DFT results

Calculations on NaAgCdSiTe4 (I-4) (on the lattice of NaAgZnSiTe4) with DFT-HSE06 yield a computed electronic band gap of 2.16 eV.
With r²SCAN+D3(BJ)-ATM+SOC, we obtain for GaAl₄PAs₄ (Imm2, orthorhombic) a computed electronic band gap of 1.71 eV.
Calculations on CsK3Te2 (P-4m2) (on the lattice of CsK3Se2) with B1WC yield a computed electronic band gap of 2.99 eV.
Calculations on orthorhombic LaYO3 (Pnma) (-2.4% biaxial strain in the (001) plane) with DD-r²SCANH yield a computed electronic band gap of 7.25 eV.
With DFT-HSE06, we obtain for Cs₂CrF₅ (P4/mmm, tetragonal) a computed electronic band gap of 4.98 eV.
Calculations on TaSnSe₂ (P6̄m2, hexagonal) (-1.5% uniaxial strain along [1-100]) with DFT-HSE06 yield a computed electronic band gap of 0.00 eV.
Calculations on NbCoPd (Imm2, orthorhombic) with DFT (LDA) yield a computed electronic band gap of 0.00 eV.
With sX-LDA, we obtain for Hf₂MoPt (Fm3̄m, cubic) a computed electronic band gap of 0.00 eV.
With B3LYP, we obtain for GaAl₂P₃ (Cmc2₁, orthorhombic) a computed electronic band gap of 3.04 eV.
With DD-RSH-CAM, we obtain for KNbO3 (Amm2) (+1.2% biaxial strain in the (001) plane) a computed electronic band gap of 4.40 eV.
Calculations on CuAuCdSiTe₄ (I4̄, tetragonal) with sX-LDA yield a computed electronic band gap of 0.86 eV.
With DFT-HSE06, we obtain for MgZn₄Se₂STe₂ (Cm, monoclinic) a computed electronic band gap of 2.14 eV.
With TPSS, we obtain for SrHSI (P63mc) (on the lattice of SrHSBr) a computed electronic band gap of 4.16 eV.
Calculations on MgAg₂SiTe₄ (I4̄, tetragonal) with DFT-r2SCAN yield a computed electronic band gap of 1.32 eV.
With HSE03, we obtain for Ga3AlN4 (R-3m) a computed electronic band gap of 2.39 eV. In the lab, Ga3AlN4 (alloy, P63mc) shows a band gap of 3.95 eV (film, 106 nm, 300 K, spectroscopic ellipsometry).
Calculations on Cs₂Ba₂AsSb (P4mm, tetragonal) (at 2 GPa) with r²SCAN+D4 yield a computed electronic band gap of 1.30 eV.